DFT results

SnNiSc (space group F$\bar{4}$3m) by r2SCAN → calculated VBM–CBM gap 0.00 eV
Sn$_2$Pt$_3$Se$_6$ (space group P3m1) by DD-r2SCANH with spin-orbit coupling → calculated VBM–CBM gap 0.86 eV
BaTeO3 (space group R3m) by HSE06 → calculated VBM–CBM gap 2.53 eV; vs measured: BaTeO3 (P21/m): band gap 3.7 eV (powder, diffuse reflectance)
AgSbF$_4$ (space group C222$_1$) by DD-r2SCANH with spin-orbit coupling → calculated VBM–CBM gap 6.60 eV
Ga$_2$In$_2$Ba (space group I4/mmm) by r2SCAN → calculated VBM–CBM gap 0.00 eV
germanium dichloride (space group Pnma) by r2SCAN+rVV10 → calculated VBM–CBM gap 3.25 eV
Cs2PtH6 (space group Fm-3m) by HSE06 → calculated VBM–CBM gap 4.86 eV
CuBaSi$_2$As$_3$ (space group P2$_1$/m) by r2SCAN+rVV10 → calculated VBM–CBM gap 0.64 eV
magnesium nitride chloride (space group R$\bar{3}$m) by r2SCAN → calculated VBM–CBM gap 3.05 eV
AgScIn2Br6 (space group Fm-3m) by r2SCAN → calculated VBM–CBM gap 3.04 eV
InKS$_2$ (space group R$\bar{3}$m) by HSE06 → calculated VBM–CBM gap 2.92 eV
Al2(HPO3)3 (space group P63/m) by HSE06 → calculated VBM–CBM gap 8.33 eV
WMoO6 (space group Pc) by r2SCAN+rVV10 → calculated VBM–CBM gap 2.23 eV
TlYC$_2$O$_6$ (space group R$\bar{3}$) by DD-r2SCANH with spin-orbit coupling → calculated VBM–CBM gap 7.29 eV
Sn$_2$CsBr$_5$ (space group I4/mcm) by HSE06+D3 → calculated VBM–CBM gap 3.04 eV; vs measured: band gap 3.3 eV (powder, diffuse reflectance)
K2SnO3 (space group Pnma) by HSE06 → calculated VBM–CBM gap 3.93 eV